First-principles data

Compound, Symmetry, System, experiment, Method, Remark, Result
Pd6AuAl2, No. 69, -, -, HSE12, -, calculated band gap 0.0 eV
LaGaBi2, No. 191, -, "a = 13.548, c = 4.394 Å (295 K, diffraction)", DFT-r2SCAN, -, lattice constant a 13.69 Å; lattice constant c 4.388 Å; density 8.769 g/cm³; mean distance to the nearest neighbour 3.019 Å
Cr2CoGe, No. 123, -, -, DFT-PBEsol, -, density of states within about 0.2 eV of the Fermi level 0.936 states/eV per atom; mean Fermi velocity 2.159 10⁵ m/s
C22H24O4, No. 2, -, -, r2SCAN+D3(BJ), doubtful, hole mass (harmonic mean over directions) 7.303 m_e
Ir2Co5, R-3m, "+2.25% biaxial strain in the (0001) plane, other dimensions held", -, PET-OMat-S (machine-learned potential), -, "energy relative to the unstrained cell 20.27 meV/atom; mean in-plane stress, positive in tension 11.18 GPa"
gadolinium iodide, -, 2D sheet, -, EV93, -, ionization potential 5.5 eV
A-type scandium oxide, -, -, Sc2O3 (Ia-3): volume 11.80 Å³/atom (diffraction), DFT (LDA), -, volume 10 Å³ per atom
GaFe, No. 221, -, -, DFT-r2SCAN, doubtful: it relaxed to a cell whose proportions differ from the given one's by over 8%, calculated band gap 0.0 eV